Formula & Space group & Case & Theory & Remark & Result & measured \\
\hline
MoSeTe & Cm, No. 8 & ultrathin sheet, 3 layers & r2SCAN+rVV10 & doubtful & electron affinity 3.9 eV & - \\
TiSi$_3$C$_4$ & R3m, No. 160 & neutral H interstitial defect, 32-atom cell, from the pure elements & DFT-PBE & doubtful: it includes the strain energy of another functional's geometry & formation energy 0.8 eV & - \\
ordered Hf$_{0.5}$Zr$_{0.5}$O$_2$ & I4$_1$/a, No. 88 & neutral interstitial Hf, 24-atom cell, from the pure elements & DFT-r2SCAN & doubtful & formation energy 3.6 eV & - \\
(100)-oriented monoclinic ZrO$_2$ surface & P2$_1$/c, No. 14 & 10.1 Å film & DFT-r2SCAN & - & ionization energy 7.6 eV & - \\
CsRb$_3$Au$_7$Sn$_2$ & R3m, No. 160 & - & DFT-PBEsol & - & formation energy -0.3 eV/atom & - \\
ScPb$_2$NbO$_6$ & Amm2, No. 38 & - & DFT-PBE & - & lattice constant a 8.107 Å; lattice constant b 5.888 Å; lattice constant c 6.024 Å & - \\
KRbSr$_2$Cl$_6$ & Cmmm, No. 65 & - & DFT-PBE & - & formation energy -2.3 eV/atom & - \\
(110)-oriented thortveitite-type In$_2$Si$_2$O$_7$ surface & - & 15.7 Å film & HSE06@PBE & - & theoretical band gap 3.9 eV & - \\
K$_2$La$_2$Zr$_3$SnO$_{12}$ & I4mm, No. 107 & - & DFT-PBE & doubtful: the cell and its end members may not have kept one structure & energy of mixing from KLaSn2O6 and KLaZr2O6 in the P4/mmm structure -8.863 meV/atom & - \\
Ba$_2$Mn$_3$As$_2$O$_2$ & I$\bar{4}$m2, No. 119 & Ge on the As site, 1 in 8 & DFT-PBE & doubtful: the average over energy may be far from the value at the Fermi level itself, and can even change the other way & spin polarisation near the Fermi level -17.49 % & - \\
wurtzite ZnS & P63mc & (11-20) surface, 5.8 Å film & HSE06@PBE & - & ionization energy 7.1 eV & ZnS (phase not stated): ionisation energy = 7.5 eV (photothreshold) \\
(001)-oriented LiAg$_2$ surface & P2/m, No. 10 & 6.7 Å film & DFT (LDA) & - & surface energy 1.0 J/m2 & - \\
NiBr$_2$ & R$\bar{3}$m, No. 166 & - & r2SCAN+rVV10 & - & lattice constant a 3.642 Å; lattice constant c 18.34 Å; density 5.168 g/cm³; mean distance to the nearest neighbour 2.536 Å; mean spacing of the layers 6.113 Å & a = 3.708 Å (CdCl2 type), density = 5.098 g/cm³ (300 K) \\
(100)-oriented NbS$_2$ surface & P4$_2$/mnm, No. 136 & 9.0 Å film & DFT-PBE & - & density of states within about 0.2 eV of the Fermi level 0.875 states/eV per atom & - \\
Sn4Ge7Si & P3m1 & neutral Ge-on-Sn antisite (site 1 of 4), 36-atom cell, from the pure elements & MS2 & doubtful: it includes the strain energy of another functional's geometry & formation energy -0.1 eV & - \\
In$_3$GaPSb$_3$ & Amm2, No. 38 & neutral In-on-Ga antisite defect, 32-atom cell, from the pure elements & DFT-r2SCAN & - & formation energy 0.1 eV & - \\
(100)-oriented LaFeSi surface & P4/nmm, No. 129 & 6.1 Å film & r2SCAN+rVV10 & doubtful & work function 2.6 eV & LaFeSi (P4/nmm): work function = 3.2 eV (powder) \\
rocksalt LiH & - & Ni on the Li site, 3.7% Ni & DFT-r2SCAN & doubtful & lattice constant a 3.969 Å & - \\
scheelite-type HfSiO$_4$ & I4$_1$/a, No. 88 & - & DFT-PBEsol & - & volume 10 Å³/atom & HfSiO4 (I41/amd): volume = 10.73 Å³/atom (diffraction) \\
NaCuAs & P6$_3$/mmc, No. 194 & Ti on the Na site, 1 in 8 & DFT-r2SCAN & - & lattice constant a 4.021 Å; lattice constant c 8.132 Å; mean distance from the doped site to its 12 nearest neighbours 2.936 Å; change in volume per atom -6.898 % & - \\
Mo$_7$RuN$_8$ & P$\bar{3}$m1, No. 164 & - & PET-OMat-S (machine-learned potential) & - & elastic constant C44 138.2 GPa; Poisson's ratio (Hill average) 0.294 & - \\
Ga2AlInP4 & Cm & - & DFT-PBE & - & lattice constant a 14.74 Å; lattice constant b 3.957 Å; lattice constant c 6.871 Å; density 3.793 g/cm³; mean distance to the nearest neighbour 2.404 Å; β of the conventional cell 117.7 ° & - \\
(11$\bar{2}$0)-oriented ordered Cd$_{0.5}$Zn$_{0.5}$O surface & R3m, No. 160 & 5.0 Å film & DFT-PBEsol & - & surface energy 0.8 J/m2 & - \\
MoPt & - & (100) film, about 11 Å thick ({0001} on the underlying hexagonal axes), with Ti for the outermost Mo & DFT-PBE & - & mean distance to the nearest neighbour 2.713 Å; height between the outermost atoms 8.978 Å; distance from a replaced site to the nearest atom of the rest of the film 2.706 Å & - \\